GGA-PBE predicts that the (11-20) surface of TiAl (P-6m2) (5.8 Å film) has an average nearest-neighbor distance ⟨dNN⟩ of 2.710 Å, a geometric slab thickness excluding atomic radii of 4.186 Å and a smallest interatomic separation of 2.674 Å.

GGA-PBEsol gives V4Fe4Bi3Sb (P-43m, #215) a Voigt–Reuss–Hill shear modulus of 32.35 GPa, an isotropic Young's modulus in the Voigt–Reuss–Hill (VRH) scheme of 90.97 GPa, a highest zone-center phonon frequency of the computed cell of 315.4 1/cm, an enthalpy of mixing ΔH_mix from the F-43m end members VFeSb and VFeBi of 3.315 meV per atom, an isotropic Poisson ratio (VRH) of 0.406 and an isotropic aggregate VP of 4.550 km s⁻¹.

PBE+D3(BJ) predicts that neutral V_Mo (next to 6 S) in MoSTe (P-3m1, #164) (cell size N_atoms = 36) has an average outward relaxation of the first-neighbor shell around the defect of 0.203 Å and a max. displacement of host atoms of 0.418 Å.

PET-OMAD-S (machine-learned potential) predicts that CaPd2Ge2(100) surface (I4/mmm, #139) (d_slab = 8.5 Å) has a γ_surf of 1.01 J/m².

rev-vdW-DF2 predicts that SnPtSe4 (P2/m, #10) has a volume of 23.3 Å³/atom.

PBE+D3(BJ) predicts that C_N in GaBNP (P-6m2, #187) (1-in-9 replacement) has a calculated occupied-unoccupied gap of 0.188 eV.

r²SCAN+D3(BJ) gives O_P (next to 1 Mo, 4 Ta and 1 W) in ordered TaW0.5Mo0.5P2 (Amm2, #38) (1-in-12 replacement) an electronic DOS in a window of about ±0.4 eV centered on the Fermi energy of 0.366 states/eV per atom.

HSE06@PBE predicts that the (10-10) surface of wurtzite ZnTe (P63mc) (11.1 Å film) has an electron affinity χ of 3.07 eV. When ZnTe (cubic, F-43m) is measured, the electron affinity is 3.5 eV.

GGA-PBE predicts that N substituting for O (site 2 of 3) in ZrTi3O8 (C222) (1 in 24) has a calculated largest Eg near the Fermi energy of 0.985 eV and a calculated occupied-unoccupied gap of 0.816 eV.

HSEsol predicts that ordered GaP0.25As0.75 (Amm2, #38) has a calculated energy band gap of 1.62 eV. Measurements on GaP0.25As0.75 (alloy, F-43m) find a band gap of 1.72 eV (film, photoluminescence).

DFT-LDA predicts that LaYSc2O6 (Cm, #8) has an electron effective mass of 1.36 m₀.

HSE06@PBE predicts that ordered ZnS0.5Te0.5 (P3m1, #156) has a calculated lowest direct band-gap energy E_dir of 1.137 eV.

GGA-PBE gives a free-standing 2D crystal of 2H-tungsten ditelluride (1L nanosheet) an electron affinity χ of 3.62 eV.

r²SCAN gives Pt_Ir (site 1 of 2) in ZrMoIr2Si2 (Pmn2_1, #31) (1-in-8 replacement) a lattice parameter a of 3.798 Å, a b-axis length of 6.483 Å, a unit cell dimension c of 7.344 Å, an average of the 4 shortest interatomic distances from the doping site of 2.468 Å and a relative change in volume per atom of 0.244 %.

r²SCAN gives Ga substituting for Co in CoAgAl4 (R-3m) (1 in 4) (remark: doubtful) a substitution energy E_sub of 0.41 eV.

r²SCAN predicts that the (11-20) surface of TaSiC2 (P3m1) (8.0 Å film) (remark: doubtful: it includes the strain energy of another functional's geometry) has a γ_surf of 2.17 J/m².

GGA-PBE predicts that the (11-20) surface of ScCrC2 (P63/mmc) (8.1 Å film) (remark: doubtful) has an average nearest-neighbor distance ⟨dNN⟩ of 1.856 Å, a geometric slab thickness excluding atomic radii of 6.443 Å and a smallest interatomic separation of 1.444 Å.

GGA-PBEsol gives the (010) surface of α-CsSO2F (Pnma) (6.3 Å film) a γ_surf of 0.16 J/m².

GGA-PBEsol gives CaCoNiAs2(100) surface (I-4m2, #119) (d_slab = 8.0 Å) (remark: doubtful) a max. atomic spin moment ms of 0.293 μ_B.

GGA-PBEsol predicts that Heusler MnCo2Ge(110) surface (d_slab = 8.0 Å) has a net spin moment of 1.13 μB/atom.

PET-MAD-S 1.6 (machine-learned potential) gives neutral V_N (next to 4 Hf and 2 Ti) in HfTiN (Cmmm, #65) (vs. pure elements, 24 atoms/cell) a formation energy E_f of 4.30 eV.

RPBE predicts that the (001) surface of AuBe (P213) (9.3 Å film) has an electronic DOS in a window of about ±0.2 eV centered on the Fermi energy of 0.252 states/eV per atom.

r²SCAN+rVV10 gives B_C in Nb2W3C2N3 (P-6m2, #187) (1-in-8 replacement) an electronic DOS in a window of about ±0.4 eV centered on the Fermi energy of 0.259 states/eV per atom.

GGA-PBE gives AgCuAs2S2(100) surface (Pmn2_1, #31) (d_slab = 7.8 Å) an electron affinity χ of 5.03 eV.

GGA-PBEsol gives HfTaC2 (R-3m, #166) an electronic DOS in a window of about ±0.4 eV centered on the Fermi energy of 0.245 states/eV per atom.

GGA-PBE predicts that tricopper silicide(100) surface (I4/mmm, #139) (d_slab = 5.4 Å) has an electronic DOS in a window of about ±0.2 eV centered on the Fermi energy of 0.403 states/eV per atom.

GGA-PBEsol gives ordered W0.6Mo0.4(010) surface (Fmmm, #69) (d_slab = 4.5 Å) an electronic DOS in a window of about ±0.2 eV centered on the Fermi energy of 0.909 states/eV per atom.

HSE predicts that tetragonal zircon bismuth vanadate(110) surface (d_slab = 7.8 Å) has an electron affinity χ of 4.98 eV.

DFT-LDA predicts that Se5S (P1, #1) has a calculated largest Eg near the Fermi energy of 0.581 eV and a calculated occupied-unoccupied gap of 0.581 eV.

GGA-PBEsol gives ordered Cd0.5Hg0.5Te(11-20) surface (P3m1, #156) (d_slab = 6.9 Å) an electron affinity χ of 3.87 eV.

GGA-PBEsol predicts that neutral V_W in tungsten trioxide (P4/mmm, #123) (biaxially strained by -1% in the (001) plane, cell of 32 atoms) (remark: doubtful: the moment doesn't fit the electron count, so bands are partly filled on this k-mesh) has a net spin magnetization integrated over the cell of 5.781 μ_B and a max. atomic spin moment ms of 0.974 μ_B.

PET-OMAD-S (machine-learned potential) predicts that neutral V_Cu (site 2 of 2) in Cu2CdSiSe4 (I-4, #82) (vs. pure elements, 32 atoms/cell) has a formation energy E_f of 0.08 eV.